DFT (r2SCAN) gives a Cr substitutional on Fe (CrFe) in FeCo5 (space group No. 155) (1-in-4 replacement) a cell length a of 4.288 Å, a unit cell dimension c of 12.32 Å, an average distance from the dopant site to its 12 nearest neighbors of 2.513 Å and a relative variation of the volume per atom of 0.479 %. DFT (r2SCAN) predicts that TiAgCuAl9 (space group P4mm) has a cell length a of 3.920 Å and a unit cell dimension c of 12.19 Å. DFT (r2SCAN) predicts that an As substitutional on Li (AsLi) (site 1 of 3) in Li7TaO6 (space group No. 146) (1-in-14 replacement) has a cell length a of 5.815 Å, a unit cell dimension c of 14.47 Å, an average distance from the dopant site to its 3 nearest neighbors of 2.051 Å and a relative variation of the volume per atom of 10.59 %. hybrid DFT (HSE06) predicts that SnHg3Se4 (space group No. 121) has a cell length a of 6.333 Å, a unit cell dimension c of 12.62 Å, a mass per unit volume of 6.799 g/cm^3, a ⟨d_NN⟩ of 2.715 Å and a mean nearest-neighbour (NN) distance of mercury for a coordination number of 4 of 2.695 Å. hybrid DFT (HSE06) predicts that Pd substituting for Sc in thortveitite (Sc2Si2O7) (space group C2/m) (16.7% Pd) has a cell length a of 6.519 Å, a b of 8.489 Å, a unit cell dimension c of 4.688 Å, an average distance from the dopant site to its 6 nearest neighbors of 2.126 Å and a relative variation of the volume per atom of -0.103 %. DFT (r2SCAN) gives CuSnAsS4 (space group No. 74) a cell length a of 7.319 Å, a b of 7.502 Å and a unit cell dimension c of 10.31 Å. DFT (r2SCAN) predicts that CaCoNiSi2 (space group No. 119) has a cell length a of 3.889 Å, a unit cell dimension c of 9.845 Å, a mass per unit volume of 4.771 g/cm^3, a ⟨d_NN⟩ of 2.427 Å and a minimum distance between any two atoms of 2.276 Å. DFT (r2SCAN) gives a P substitutional on vanadium (P_V) in rutile vanadium dioxide (space group No. 136) (1-in-8 replacement) a cell length a of 4.483 Å, a unit cell dimension c of 2.824 Å, an average distance from the dopant site to its 6 nearest neighbors of 1.726 Å and a relative variation of the volume per atom of -2.691 %. DFT (PBEsol) gives MnP-type nickel germanide a cell length a of 5.320 Å, a b of 3.442 Å, a unit cell dimension c of 5.734 Å, a mass per unit volume of 8.308 g/cm^3, a ⟨d_NN⟩ of 2.324 Å and a minimum distance between any two atoms of 2.324 Å. In the lab, NiGe (Pnma) shows a = 5.4, b = 3.45, c = 5.85 Å (powder, X-ray diffraction, on the paper's own axes). DFT (r2SCAN) predicts that Hf3Co2Au3 (space group No. 189) has a cell length a of 6.970 Å and a unit cell dimension c of 3.191 Å. DFT (PBEsol) gives dicalcium plumbide (Ca2Pb) (space group No. 62) a cell length a of 7.361 Å, a b of 5.258 Å and a unit cell dimension c of 9.536 Å. When it is measured, a = 8.072, b = 5.1, c = 9.647 Å (cell quoted from ICSD entry 58920, on the paper's own axes). DFT (r2SCAN) gives VH4O2Cl2 (space group No. 12) (remark: not the ground state) a cell length a of 7.241 Å, a b of 8.786 Å and a unit cell dimension c of 3.628 Å.